{"compound": "orthorhombic CsPbBr3", "space_group": "Pnma", "system": "(010) surface, 9.1 Å film", "method": "revTPSS", "ionization potential (IP) [eV]": 5.93, "expt.": "CsPbBr3 (orthorhombic perovskite, Pnma): ionisation energy = 6.53 eV (film, UPS with fitted band onset)"}
{"compound": "rhombohedral germanium(II) telluride", "method": "HSEsol", "remark": "doubtful", "computed largest eigenvalue gap in the neighborhood of the Fermi level [eV]": 1.002, "computed gap between the highest occupied and lowest unoccupied levels [eV]": 1.002, "expt.": "optical gap = 0.8 eV (crystalline, approximate absorption edge, probably Burstein-shifted above the true gap)"}
{"compound": "YScO3", "space_group": "P3m1", "system": "(11-20) surface, 7.1 Å film", "method": "DFT-PBEsol", "EA [eV]": 1.60}
{"compound": "monoclinic ZrO2", "space_group": "P21/c", "method": "DFT-PBE", "unit cell dimension a [Å]": 5.190, "b [Å]": 5.242, "cell length c [Å]": 5.378, "expt.": "a = 5.147, b = 5.204, c = 5.313 Å (X-ray powder diffraction, on the paper's own axes)"}